Calculated properties

- Ti2WRh (P4/mmm): r2SCAN meta-GGA (remark: doubtful) Drude ħω_p (c-axis component) 4.154 eV
- NiAs-type MgTe (P63/mmc), -1.5% biaxial strain in the (11-20) plane: AM05 energy difference ΔE with respect to the unstrained lattice 3.329 meV atom⁻¹, average in-plane stress (tensile positive) -1.369 GPa
- Ga4AlP4As (I-4m2): GGA-PBEsol lowest ω_opt(Γ) (< 0 if imaginary) 69.10 cm-1
- CaSnN2 (I-42d): mBJ effective mass of electrons 0.38 mₑ
- CaCu5-type SrPt5: SCAN V/N 18 Å³ per atom; vs expt.: volume 18.35 Å³/atom (diffraction)
- LiBrF2 (P63/mmc): r2SCAN meta-GGA m_h* (harmonic average over directions) 0.970 mₑ
- tetragonal LiYO2: r2SCAN meta-GGA effective mass of electrons 0.49 mₑ
- SnSi5C6 (Pmm2): r2SCAN meta-GGA effective mass of electrons 0.29 mₑ